Task: estimate the r²SCAN result for α-GeTe in R3m (+1% biaxial strain in the (0001) plane).
Answer: cell volume per atom 28.2 A^3/atom
In experiments on unstrained GeTe (Fm-3m), the volume is 27.16 Å³/atom (diffraction).

Task: estimate the GGA-PBEsol result for Sr₂ZnN₂ in I4/mmm (pressurized to 20 GPa).
Answer: cell volume per atom 15.4 A^3/atom
As measured, Sr2ZnN2 (I4/mmm) at ambient pressure has a volume of 19.24 Å³/atom (diffraction).

Task: estimate the PET-OMat-S (machine-learned potential) result for NaCl-type scandium monophosphide.
Answer: cell volume per atom 18.8 A^3/atom
In experiments on ScP (Fm-3m), the volume is 18.74 Å³/atom (diffraction).

Task: estimate the SevenNet-0 (machine-learned potential) result for cubic lithium sulphide (biaxially strained by -2.4% in the (111) plane).
Answer: cell volume per atom 15.0 A^3/atom
Measurements on unstrained Li2S (Fm-3m) find a volume of 15.62 Å³/atom (diffraction).

Task: estimate the GGA-PBEsol result for HfSiC2 in P3m1.
Answer: cell volume per atom 13.0 A^3/atom

Q: What does LDA give for AlBN2 in P-4m2?
A: The cell volume per atom is 7.9 A^3/atom.

Task: estimate the GGA-PBEsol result for aluminium (Al) (pressurized to 10 GPa).
Answer: cell volume per atom 14.7 A^3/atom
As measured, Al (Fm-3m) at ambient pressure has a volume of 16.60 Å³/atom (diffraction).

Q: What does r2SCAN+SOC give for YGa₂ in P6/mmm?
A: The cell volume per atom is 20.8 A^3/atom.
In experiments on it, the volume is 21.10 Å³/atom (diffraction).

Task: estimate the PET-OMAD-S (machine-learned potential) result for Ca₃PbS₄ in Pm-3m.
Answer: cell volume per atom 23.4 A^3/atom

Q: What does rSCAN give for half-Heusler NbFeBi in F-43m?
A: The cell volume per atom is 18.4 A^3/atom.

Task: estimate the GGA-PBEsol result for TiTaC₂ in R-3m.
Answer: cell volume per atom 10.4 A^3/atom

Task: estimate the GGA-PBEsol result for bcc barium metal (pressurized to 4.5 GPa).
Answer: cell volume per atom 41.8 A^3/atom
In the lab, Ba (Im-3m) at ambient pressure shows a volume of 62.50 Å³/atom (5 K, diffraction).

Task: estimate the PET-OMAD-S (machine-learned potential) result for Ga₄P₃As in P-4m2.
Answer: cell volume per atom 20.7 A^3/atom

Q: What does PET-OMAD-S (machine-learned potential) give for K₂IF in P4/mmm?
A: The cell volume per atom is 34.2 A^3/atom.

Q: What does GGA-PBEsol give for B2 ScCu?
A: The cell volume per atom is 16.5 A^3/atom.
Experiment gives it a volume of 17.26 Å³/atom (diffraction).

Task: estimate the PBE+D3 result for zinc-blende carborundum (-1% [110] uniaxial strain) (remark: doubtful).
Answer: cell volume per atom 10.3 A^3/atom
Experiment gives unstrained SiC (F-43m) a volume of 10.35 Å³/atom (diffraction).

Task: estimate the SevenNet-0+D3(BJ) (machine-learned potential) result for strontium nitride hydride (Sr₂NH) in R-3m (+2.4% [11-20] uniaxial strain).
Answer: cell volume per atom 19.3 A^3/atom

Q: What does PW91 give for cesium hexafluoroniobate(V) (CsNbF₆) in R-3?
A: The cell volume per atom is 19.3 A^3/atom.
In experiments on it, the volume is 18.22 Å³/atom (diffraction).

Q: What does AM05 give for TaIr₂Al in P4/mmm?
A: The cell volume per atom is 14.4 A^3/atom.

Task: estimate the GGA-PBEsol result for VFeP in F-43m.
Answer: cell volume per atom 12.3 A^3/atom

Task: estimate the r²SCAN result for MoWC2 in P-3m1.
Answer: cell volume per atom 10.5 A^3/atom

Task: estimate the PET-MAD-S 1.6 (machine-learned potential) result for YOs₂Si₂ in I4/mmm.
Answer: cell volume per atom 16.6 A^3/atom

Q: What does LDA give for WSTe in F-43m?
A: The cell volume per atom is 21.4 A^3/atom.

Q: What does revPBE+D3(BJ) give for aluminium hydride (AlH₃) in R-3c (pressurized to 10 GPa)?
A: The cell volume per atom is 6.5 A^3/atom.
Measurements on AlH3 (Pnnm) at ambient pressure find a volume of 9.52 Å³/atom (293 K, diffraction).